First-principles data

Crystal  Symmetry  Case  measured  Method  Remark  Result
LiCa<sub>2</sub>LaSeS<sub>3</sub>  Pnma  -  -  r2SCAN  -  bulk modulus K 44 GPa
CsRb3V4F12  P63/mmc  -  -  r2SCAN+U  -  volume 15 Å3/atom
Cd<sub>2</sub>PI  I-42d  (102) surface plane  -  r2SCAN  -  surface energy σ 0.4 J m-2
Cu3Ga4Al7O18  C2/m  -  -  r2SCAN  -  electron DOS mass 0.43 m_e; hole DOS mass 11.72 m_e; smallest vertical gap to the next band up among states near the conduction band edge 0.91 eV; effective electron mass m<sub>n</sub>* in the direction of lowest mass 0.42 m_e; electron effective mass in the heaviest direction 0.49 m_e; energy separation between the CBM and the opposite-spin conduction band edge 0.00 eV
SbB<sub>4</sub>As<sub>3</sub>O<sub>16</sub>  P-4  -  -  an optimally tuned hybrid with spin-orbit coupling  -  calculated band gap E<sub>g</sub> 7.3 eV
hafnium iron silicide HfFe<sub>8</sub>Si<sub>4</sub>  Immm  -  -  r2SCAN  -  G-modulus 90 GPa; Young's modulus 230 GPa
lithium magnesium zinc phosphide Li<sub>6</sub>MgZnP  P3m1  -  -  r2SCAN  -  G-modulus 14 GPa; Young's modulus 37 GPa
Sb<sub>4</sub>Te<sub>3</sub>  R-3m  -  volume 31.50 Å³/atom (293 K, diffraction)  r2SCAN+D4  -  volume 32 Å3/atom
Co-Pt-Ga compound Co<sub>3</sub>Pt<sub>7</sub>Ga<sub>2</sub>  Immm  -  -  r2SCAN  -  mass per unit volume 16.46 g/cm3; signed distance to the hull of all other phases (positive above) 23 meV atom⁻¹; cohesive energy 5.28 eV atom⁻¹; density of states at the Fermi level 0.58 per eV per atom
InSiSe<sub>3</sub>  R-3  -  -  the study of doping limits (r2SCAN+rVV10, against HSE06's band edges)  -  VBM-referenced Fermi energy at the hole-doping limit 0.22 eV; depth of the n-type pinning level below the bottom of the conduction band -0.40 eV; larger of the n-type and p-type doping limits 0.22 eV
Ag<sub>2</sub>MgGeO<sub>4</sub>  C2/m  -  -  HSE06  -  calculated direct band gap 2.41 eV; bandgap calculated with spin–orbit coupling (SOC) 1.94 eV
zinc tin fluoride ZnSnF<sub>4</sub>  C2/c  -  -  r2SCAN  -  mass per unit volume 5.40 g/cm3; cohesive energy 3.85 eV atom⁻¹
Hf7N  P63/mmc  (10-11) surface  -  PBEsol  -  surface energy σ 2.1 J m-2
AgCuZnGeO4  I-4  (110) surface  -  r2SCAN+rVV10  -  ionization energy 5.3 eV
cesium lutetium fluoride CsLuF<sub>4</sub>  Pmma  (001) surface plane  -  r2SCAN  -  ionization energy 5.7 eV
Co-Ni compound CoNi  Pmma  (100) surface plane, slab: large  -  r2SCAN  -  ΔE_H<sub>2</sub>O* (r2SCAN) -0.43 eV; ΔE_NH<sub>3</sub>* (r2SCAN) -0.80 eV; r²SCAN relative adsorption energy ΔΔE_ads(H<sub>2</sub>O − NH<sub>3</sub>) 0.37 eV
Zn<sub>3</sub>In<sub>3</sub>GaAs<sub>4</sub>Te<sub>3</sub>  R3  -  -  r2SCAN+rVV10  -  donor level depth E<sub>C</sub> − E<sub>D</sub> (hydrogenic model) 4.4 meV; donor Bohr radius 120.6 angstrom; static permittivity ε<sub>s</sub> in the screened Coulomb potential of a point charge 13.5
cobalt gold germanide Co<sub>18</sub>Au<sub>20</sub>Ge<sub>3</sub>  I4/mmm  -  -  r2SCAN  -  volume 15 Å3/atom
Ba<sub>3</sub>GeO<sub>4</sub>  R3m  -  -  r2SCAN  -  G-modulus 29 GPa; Young's modulus 76 GPa
bismuth nickel palladium telluride BiNiPd<sub>2</sub>Te<sub>3</sub>  P3m1  (0001) surface plane, no spin  -  PBEsol  -  surface energy σ 0.2 J m-2
strontium platinum arsenide SrPt<sub>2</sub>As<sub>2</sub>  I4/mmm  (102) surface plane  -  r2SCAN  perhaps lowered by a distortion  surface energy σ 0.4 J m-2
barium titanium oxide BaTi<sub>6</sub>O<sub>12</sub>  R-3  -  -  r2SCAN  -  calculated band gap E<sub>g</sub> 0.0 eV
barium niobium oxide Ba<sub>2</sub>Nb<sub>5</sub>O<sub>9</sub>  P4/mmm  -  -  r2SCAN  -  bulk modulus K 194 GPa
rhombohedral perovskite praseodymium orthoaluminate  -  -  -  the free ion's multiplets  -  effective magnetic moment of the free f ion at room temperature 3.6 Bohr magnetons
LiYMgB2N4  P2/m  -  -  r2SCAN  -  E<sub>form</sub> -1.3 eV atom⁻¹
MgNiTi<sub>3</sub>SnO<sub>10</sub>  P-1  -  -  HSE06  -  calculated direct band gap 4.14 eV; mass per unit volume 4.50 g/cm3; signed distance to the hull of all other phases (positive above) 46 meV atom⁻¹
Al<sub>3</sub>BC  P6<sub>3</sub>/mmc  -  -  HSE06  -  calculated band gap E<sub>g</sub> 0.0 eV
indium tin telluride InSnTe<sub>3</sub>  P2<sub>1</sub>/m  -  -  a learned potential, on slabs that it relaxed and DFT didn't  -  weighted surface energy ⟨γ⟩ from the Wulff construction (slabs optimised with an ML potential, not with DFT) 0.31 J m-2; area fraction of the dominant facet family in the Wulff shape (MLIP-relaxed slabs, no DFT relaxation) 45 %; flatness of the equilibrium crystal shape from slabs relaxed with a machine-learning potential rather than DFT 2.14; elongation of the Wulff construction from slabs optimized with a machine learning interatomic potential but not with DFT 1.04; Wulff particle sphericity Ψ (surface slabs relaxed by a machine-learning force field, not DFT) 0.81
Ni3Ir  Pm-3m  -  -  r2SCAN  -  G-modulus 101 GPa; Young's modulus 265 GPa
Na2LiTi3C3  Cmcm  -  -  r2SCAN  -  maximum local magnetic moment 0.42 Bohr magnetons; volume magnetization μ<sub>0M</sub> 0.00 T; energy gain of the FM state over the most stable alternative spin configuration -113 meV per magnetic atom
iridium germanide Ir<sub>3</sub>Ge<sub>2</sub>  P-3m1  -  -  r2SCAN  -  bulk modulus K 227 GPa
Ti6Ru7Be  R-3  (11-20) surface  -  r2SCAN  -  surface energy σ 2.8 J m-2